We ran r2SCAN meta-GGA on ordered Ta₀.₅Nb₀.₅Si₂ [No. 3] (+1.12% shear strain between [001] and [100]) and found that its average nearest-neighbour interatomic distance is 2.567 Å, its shortest Si–neighbor distance in the first coordination shell is 2.543 Å and its longest center-to-vertex distance in the Si coordination polyhedron is 3.361 Å. We ran GGA-PBE on cubic perovskite strontium cobaltite [No. 221] (+1% biaxial strain in the (001) plane) and found that its magnetization M is 0.48 μ_B/atom. Experiment gives unstrained SrCoO3 (cubic perovskite, Pm-3m) a saturation moment per atom of 0.5 μB. When hexagonal zinc selenide (+1.6% uniaxial strain along [0001]) is calculated with GGA-PBE, the E(ε) − E(0) is 1.740 meV/atom and the stress along the uniaxial loading direction (positive for tension) is 1.540 GPa. When Ba4Zn2AsPBi2 [Cm] (+1.5% biaxial strain in the (001) plane) is calculated with GGA-PBE, the average electron effective mass is 0.56 m_0. We ran SevenNet-l3i5 (machine-learned potential) on HfZrCN [No. 11] and found that its cell volume per atom is 12.4 Å³ per atom. We ran GGA-PBE on HfSnO₄ [No. 65] (-1.5% uniaxial strain along [010]) and found that its calculated minimum vertical band gap is 2.188 eV. We ran r2SCAN meta-GGA on TlVOF₃ [No. 4] and found that its highest spin moment of any atom is 1.080 Bohr magnetons. We ran vdW-DF-C09 on GaBP2 [P3m1] and found that its cell volume per atom is 16.0 Å³ per atom. When BaAl2 [Fd-3m] is calculated with r2SCAN meta-GGA, the cell volume per atom is 25.6 Å³ per atom. When Cs₂Sn₂Cl₃Br₃ [No. 99] is calculated with PBE+D3, the average electron effective mass is 0.13 m_0. When Sr₂TiSnO₆ [No. 25] (at 5 GPa) is calculated with GGA-PBEsol, the cell volume per atom is 12.3 Å³ per atom. When PbZnS₂ [No. 156] is calculated with DFT-LDA, the average electron effective mass is 0.36 m_0. When PdAuSn₈ [No. 21] (-0.8% uniaxial strain along [010]) is calculated with GGA-PBEsol, the stress along the uniaxial loading direction (positive for tension) is -0.440 GPa. When ruthenium arsenide [No. 62] (-3% uniaxial strain along [001]) is calculated with PET-OMat-S (machine-learned potential), the cell volume per atom is 15.6 Å³ per atom. We ran GGA-PBEsol on In₂AlSb₃ [No. 156] (remark: doubtful: the gap is so narrow that the bands may be crossed or inverted) and found that its calculated minimum vertical band gap is 0.129 eV. When Mo₆SbS₈ [No. 148] (+4.5% biaxial strain in the (0001) plane) is calculated with CHGNet 0.3.0 (machine-learned potential), the E(ε) − E(0) is 7.226 meV/atom and the mean in-plane stress (negative in compression) is 1.182 GPa. We ran GGA-PBE on an atomically thin sheet of gallium(II) sulfide and found that its calculated band-gap energy is 2.34 eV. We ran GGA-PBEsol on Al₂InGaO₆ [No. 187] and found that its C11 is 259.1 GPa, its C12 is 263.3 GPa, its C13 is 99.68 GPa, its C33 is 285.0 GPa and its C44 is 75.08 GPa. When an atomically thin sheet of Ge₂NBr is calculated with GGA-PBE (remark: doubtful: the result may owe much to the strain of another method's geometry), the E_vac − E_VBM is 5.05 eV. When MgNi₂P [No. 62] is calculated with GGA-PBEsol, the lattice parameter a is 6.382 Å, the b is 6.279 Å, the lattice parameter c is 4.970 Å, the ρ is 5.758 g cm⁻³, the average nearest-neighbour interatomic distance is 2.319 Å and the shortest Ni–neighbor distance in the first coordination shell is 2.227 Å. As measured, it has a = 6.477, b = 6.364, c = 5.001 Å (Guinier X-ray powder diffraction, on the paper's own axes). We ran SevenNet-0 (machine-learned potential) on InLiO [No. 123] and found that its cell volume per atom is 13.9 Å³ per atom. When barium titanate [No. 221] (on the lattice of BaTaO3) is calculated with BLYP, the calculated band-gap energy is 1.52 eV. In the lab, unstrained BaTiO3 (Pm-3m) shows a band gap of 3.41 eV (thermal gap from high-temperature equilibrium conductivity (above 600 C), conductivity minimum vs PO2). When Ba₂BiNbO₆ [No. 38] is calculated with GGA-PBE (remark: doubtful), the average electron effective mass is 2.54 m_0. We ran GGA-PBE on Er₂Fe₂CoCu [No. 38] and found that its lattice parameter a is 8.197 Å, its b is 5.079 Å and its lattice parameter c is 9.065 Å. We ran PET-OMat-S (machine-learned potential) on Hf₄ZrNbN₆ [No. 156] and found that its heat of formation is -1.68 eV atom⁻¹. When Ir₂Pt₃PdSi₃ [No. 38] is calculated with MACE-MPA-0 (machine-learned potential), the cell volume per atom is 14.5 Å³ per atom. When HfZrGe₂O₈ [No. 38] is calculated with GGA-PBEsol, the average electron effective mass is 0.25 m_0. We ran DFT-LDA on Hf2Nb3N5 [R-3m] and found that its calculated band-gap energy is 0.00 eV. We ran r2SCAN meta-GGA on MgCdHgTe3 [P3m1] and found that its cell volume per atom is 34.8 Å³ per atom. We ran GGA-PBEsol on Ba₂FeSnO₆ [No. 123] (-1.5% uniaxial strain along [001]) and found that its highest spin moment of any atom is 2.884 Bohr magnetons, its E(ε) − E(0) is 2.300 meV/atom and its stress along the uniaxial loading direction (positive for tension) is -3.651 GPa. We ran rev-vdW-DF2 on PbHgSSe [No. 160] and found that its lattice parameter a is 4.265 Å, its lattice parameter c is 24.51 Å, its ρ is 6.693 g cm⁻³, its average nearest-neighbour interatomic distance is 2.703 Å, its shortest Hg–neighbor distance in the first coordination shell is 2.557 Å and its longest center-to-vertex distance in the Hg coordination polyhedron is 2.820 Å. When Hf₂TiSe₆ [No. 164] (on the lattice of Hf2ZrSe6) is calculated with r2SCAN+rVV10, the calculated minimum vertical band gap is 0.405 eV.